DFT results

Ir2TiMg [Fm-3m] | r²SCAN | atomic volume 14.6 Å^3/atom
Zn5CuPd2 [I4/mmm] | HSE06 | formation energy from the elements -0.41 eV per atom
SnSi3S4Te4 [P1] | r2SCAN+D3(BJ) | atomic volume 30.4 Å^3/atom
AlCoIrTi [F-43m] | GGA-PBEsol | atomic volume 13.2 Å^3/atom
Mo4Se5Te3 [P3m1] | r2SCAN+rVV10 | computed minimum direct energy gap 0.486 eV
InLaZn2Si [I4mm] | PET-OMat-S (machine-learned potential) | elastic stiffness constant C44 19.45 GPa | ν_VRH 0.336 | speed of sound (longitudinal, polycrystalline) 3.925 km s⁻¹ | transverse acoustic velocity v_T in polycrystalline form 1.952 km s⁻¹ | Θ_D (elastic) 235.8 K
Ba4SSe3 [R-3m] | PET-MAD-S 1.6 (machine-learned potential) | modulus of rigidity (Hill average) 24.85 GPa | Young's modulus (Voigt–Reuss–Hill average) 61.97 GPa | elastic stiffness constant C11 72.55 GPa | elastic stiffness constant C12 22.00 GPa | elastic stiffness constant C13 28.16 GPa | elastic stiffness constant C33 65.35 GPa
Cu3Si [I4/mmm] | r²SCAN | density of states N(E) averaged over approximately E_F ± 0.2 eV 0.216 states/eV per atom | ⟨v_F⟩ 9.473 10⁵ m/s | free-carrier plasma energy averaged over all directions 7.235 eV | unscreened plasma energy in the basal plane 7.508 eV | ħω_p,c 6.655 eV | ρ_0λ averaged over transport directions 9.257 10⁻¹⁶ Ω m²
scheelite WSrO4 | HSE06 | computed E_g 6.07 eV
rutile-type IrO2, [100] axis strained uniaxially by +1% | PET-OMAD-S (machine-learned potential) | atomic volume 10.5 Å^3/atom [experiment: unstrained IrO2 (P42/mnm): volume = 10.68 Å³/atom (diffraction)]
V2CuO6 [P-1], [001] axis strained uniaxially by +0.5% | SCAN+rVV10 | maximum spin magnetic moment on a single atom 0.683 Bohr magnetons [experiment: unstrained V2CuO6 (triclinic, P-1): ordered moment = 0.7 μB (for Cu, 0 K, powder neutron diffraction with NMR extrapolation)]
MnO [Cmc21], ε_biax = -3% in the (001) plane | vdW-DF-cx | net magnetization 0.00 Bohr magnetons per atom